Task: estimate the r²SCAN+rVV10 result for a (21-31) slab of Ni3Se8 (nickel selenide) (R-3).
Answer: surface energy σ 0.66 J m⁻²

Task: estimate the r²SCAN+rVV10 result for ZnMnSi2O6 (C2/c).
Answer: D_calc 4.00 g/cm3, energy above the convex hull of competing phases 7 meV per atom and E_coh 5.74 eV/atom

Task: estimate the r²SCAN+rVV10 result for Sc8ZrN6 (R-3).
Answer: modulus of elasticity in shear 80 GPa and elastic modulus (E) 200 GPa

Task: estimate the HSE06 hybrid DFT result for barium hexatitanate (BaTi6O13) (P-1).
Answer: calculated bandgap 4.42 eV

Q: What does r2SCAN meta-GGA give for Ag2InBS4 (I-4)?
A: The average volume per atom is 20.2 A^3/atom.

Q: What does r²SCAN, against HSE06's band edges give for H at an interstitial site in wurtzite gallium(III) nitride?
A: The EC − ED is 0.51 eV, the depth of the defect's deepest level from the nearer band edge is 0.51 eV, the acceptor charge transition level referenced to the VBM is 2.68 eV and the E_f(H_i⁺, EF = E_VBM) is 0.31 eV.

Q: What does r2SCAN meta-GGA give for the Ru-Pt compound Ru63Pt (Fmm2)?
A: The modulus of elasticity in shear is 207 GPa and the elastic modulus (E) is 515 GPa.

When Bi2Sn2O7 (phase not stated) is measured, the optical gap is 2.75 eV (Tauc plot, hydrothermal powder, UV-vis diffuse reflectance).
Q: What does HSE06 hybrid DFT give for pyrochlore bismuth pyrostannate (Fd-3m)?
A: The calculated minimum vertical gap between the valence and conduction bands is 4.21 eV and the calculated band-gap energy (incl. SOC) is 3.37 eV.

Task: estimate the r2SCAN meta-GGA result for a (13-3) slab of Zn3SeS2 (Cc).
Answer: surface energy σ 0.50 J m⁻²

Task: estimate the DFT-LDA result for the (01-15) surface of Li2Mg2Cu (R-3m).
Answer: surface energy σ 0.93 J m⁻²

Task: estimate the r2SCAN meta-GGA result for In2Al4O9 (indium aluminum oxide) (P-3c1).
Answer: magnetization M 0.00 μB per atom

Task: estimate the r2SCAN meta-GGA result for SrSc2O4 (Cmcm).
Answer: modulus of elasticity in shear 86 GPa and elastic modulus (E) 217 GPa

Q: What does DFT (PBEsol) give for Sc6Bi5Te (scandium bismuth telluride) (C2/m)?
A: The E_form is -0.82 eV/atom.

Q: What does DFT (PBEsol) give for magnesium heptaboride (MgB7) (Imma)?
A: The bulk elastic modulus is 189 GPa.

Q: What does DD-RSH-CAM give for Sc2Ti2O7 (C2/m)?
A: The calculated bandgap difference (lowest direct − fundamental, DD-RSH-CAM) is 0.11 eV.

Task: estimate the r2SCAN meta-GGA result for YCoB4 (yttrium cobalt boride) (Pbam).
Answer: magnetization M 0.00 μB per atom

Task: estimate the band alignment in G0W0 (on r²SCAN's bands) result for a (110) slab of chalcopyrite BeGeAs2.
Answer: G₀W₀ ionisation potential (IP) 5.86 eV and EA (G0W0, most stable surface) 4.41 eV

Q: What does HSE06 hybrid DFT give for HgAs2 (mercury arsenide) (P-3m1)?
A: The calculated bandgap is 0.38 eV.

Q: What does r2SCAN meta-GGA give for FeTiTaO6 (P42nm)?
A: The D_calc is 6.47 g/cm3, the energy above the convex hull of competing phases is 17 meV per atom and the E_coh is 6.58 eV/atom.

Measurements on Y2C (R-3m) find a volume of 22.71 Å³/atom (diffraction).
Task: estimate the DFT-LDA result for diyttrium carbide (Y2C) (R-3m).
Answer: average volume per atom 21.6 A^3/atom

Task: estimate the r²SCAN+rVV10 result for a (10-10) slab of Sc3SnN2 (scandium tin nitride) (P63/mmc).
Answer: surface energy σ 1.57 J m⁻²

Q: What does r²SCAN+U give for BiMnVO5 (bismuth manganese vanadium oxide) (P-1)?
A: The average volume per atom is 14.1 A^3/atom.

Task: estimate the r2SCAN meta-GGA result for a (11-22) slab of Th-Ni compound ThNi2 (P6/mmm) (spin polarization neglected).
Answer: surface energy σ 1.41 J m⁻²

Measurements on Cs2NaLaBr6 (elpasolite) find a density of 3.93 g/cm³ (single crystal, Ce-doped).
Q: What does r²SCAN+rVV10 give for elpasolite cesium sodium lanthanum bromide?
A: The D_calc is 4.00 g/cm3, the energy above the convex hull of competing phases is 24 meV per atom and the E_coh is 3.69 eV/atom.